magnesite (MgCO3), +0.75% biaxial strain parallel to (0001) by GGA-PBEsol => a 4.683 Å, cell length c 14.79 Å, ρ 2.989 g/cm³, average nearest-neighbor distance ⟨dNN⟩ 1.457 Å, shortest O–X distance (X in the first shell) 1.294 Å, longest O–X distance (X = first-shell neighbor) 1.294 Å; vs measured: unstrained MgCO3 (R-3c): density 3.01 g/cm³; unstrained MgCO3 (magnesite, R-3c): a = 4.633, c = 15.016 Å (synthetic)
LiTiPdAl (space group F-43m) by PET-MAD-S 1.6+D3(BJ) (machine-learned potential) => ΔHf -0.58 eV per atom
ScPdAg (space group Cmcm), applied [010]–[100] shear of +4.5% by PET-MAD-S 1.6 (machine-learned potential) (remark: without LO-TO splitting) => highest optical phonon frequency at Γ 227 cm⁻¹
InSiTe3 (space group R-3) by DFT-LDA => volume 29.8 A^3/atom
NiZn2Si (space group I4/mmm) by GGA-PBEsol => C13 90.33 GPa, C33 230.3 GPa, C44 34.58 GPa, VRH Poisson's ratio 0.372, isotropic aggregate VP 5.130 km s⁻¹, transverse acoustic velocity vT in polycrystalline form 2.313 km s⁻¹
Mg2ScCu3 (space group P4/mmm) by MACE-MPA-0 (machine-learned potential) => C44 46.64 GPa, VRH Poisson's ratio 0.279, isotropic aggregate VP 4.849 km s⁻¹, transverse acoustic velocity vT in polycrystalline form 2.685 km s⁻¹, Debye temperature from elastic constants 351.8 K
Sr2NBr (space group R3m) by r²SCAN => lowest optical phonon frequency at Γ (imaginary shown as negative) 76.16 cm⁻¹, isotropic average of the lattice thermal conductivity tensor at 300 K 3.682 W m⁻¹ K⁻¹, lattice thermal conductivity κ⊥ (normal to c) at 300 K 4.506 W m⁻¹ K⁻¹, c-axis lattice thermal conductivity at 300 K 2.032 W m⁻¹ K⁻¹, direction-averaged lattice contribution to the thermal conductivity at 300 K with every element isotopically pure 3.714 W m⁻¹ K⁻¹
Pd2Tl3 (space group P-3m1), -2.4% biaxial strain parallel to (10-10) by PET-OMat-S (machine-learned potential) => energy relative to the unstrained structure 6.225 meV per atom, avg. in-plane stress (+ = tension) -1.862 GPa
Al3P2As (space group I-4m2) by DFT-LDA => calculated minimum vertical band gap 1.732 eV
Ni3Sn4 (space group C2/m) by PET-OMat-S (machine-learned potential) (remark: without LO-TO splitting) => highest optical phonon frequency at Γ 237 cm⁻¹
A15 Cr3Si, -1.2% biaxial strain parallel to (001) by HSE => calculated band gap 0.00 eV; vs measured: unstrained Cr3Si (A15, Pm-3n): band gap 0 eV (metallic, no gap)
InFeF6 (space group P-1) by r²SCAN+rVV10 => ΔHf -2.73 eV per atom
SrCdZn2Si2 (space group P-3m1) by PET-OMat-S (machine-learned potential) => ΔHf -0.11 eV per atom
NiHgF6 (space group R-3) by GGA-PBEsol => isotropic shear modulus μ (Hill approximation) 13.60 GPa, aggregate Young's modulus Y (VRH) 35.46 GPa, C11 44.90 GPa, C12 11.41 GPa, C13 27.65 GPa
TaSi (space group Pnma), -0.5% uniaxial strain along [001] by HSE (remark: without LO-TO splitting) => highest optical phonon frequency at Γ 448 cm⁻¹
Fr2RhF5 (space group P4/mmm) by r²SCAN => ΔHf -2.44 eV per atom
Cs3Rb3H3Br2Cl (space group Cm) by HSE (remark: doubtful: it includes the strain energy of another functional's geometry) => ΔE_mix vs. R3m CsRbHCl and R3m CsRbHBr 1.274 meV per atom
Mg2CuGaS4 (space group I-42m) by HSE => calculated band gap 2.99 eV
BaGeO3 (space group R-3), -0.5% biaxial strain parallel to (11-20) by rigid-ion Morse (force field) => energy relative to the unstrained structure 0.499 meV per atom, avg. in-plane stress (+ = tension) -1.139 GPa
ZrTiN2O (space group C2/m) by DFT-LDA => volume 11.7 A^3/atom
Mg3Zn2Te5 (space group I-4m2), +1.5% [001] uniaxial strain by HSE => calculated band gap 2.61 eV
SrIn2Se4 (space group I422) by GGA-PBEsol (remark: without LO-TO splitting) => highest optical phonon frequency at Γ 239 cm⁻¹
CaSn2Te3 (space group P-3m1) by rev-vdW-DF2 => mh* (harmonic average over directions) 0.140 m₀
MgTe (space group P4/nmm) by r²SCAN+D3(BJ) => calculated band gap 2.36 eV; vs measured: MgTe (F-43m): band gap 3.6 eV
TaTe4 (space group P4/mcc) by PET-OMAD-S (machine-learned potential) => lowest optical phonon frequency at Γ (imaginary shown as negative) 67.51 cm⁻¹
MgCd3Te4 (space group P3m1), +1% [1-100] uniaxial strain by HSE => calculated minimum vertical band gap 1.795 eV, energy relative to the unstrained structure 0.431 meV per atom, uniaxial stress (tension positive) 0.398 GPa
CaAg3Zn2 (space group P6/mmm) by HSE => calculated band gap 0.00 eV
ScGe2GaSe5 (space group P3m1) by HSE => calculated band gap 0.00 eV
Hf4AgSnN2 (space group P-6m2) by r²SCAN+rVV10 => calculated band gap 0.00 eV
IrPdCuGa (space group F-43m) by GGA-PBEsol => ΔHf -0.32 eV per atom
CsCa2TaO5 (space group Immm) by CAM-B3LYP => Debye temperature from elastic constants 436.0 K
ScGaAl2N4 (space group P-42m), -3% [001] uniaxial strain by GGA-PBEsol => energy relative to the unstrained structure 3.835 meV per atom, uniaxial stress (tension positive) -3.211 GPa